First-principles data

We ran PET-OMat-S (machine-learned potential) on trigonal ZnS (P3m1) ((0001) biaxial strain, ε = -1.2%) and found that its volume is 20 Å³ per atom. As measured, unstrained ZnS (8-layer polytype, P63mc) has a volume of 19.71 Å³/atom (diffraction).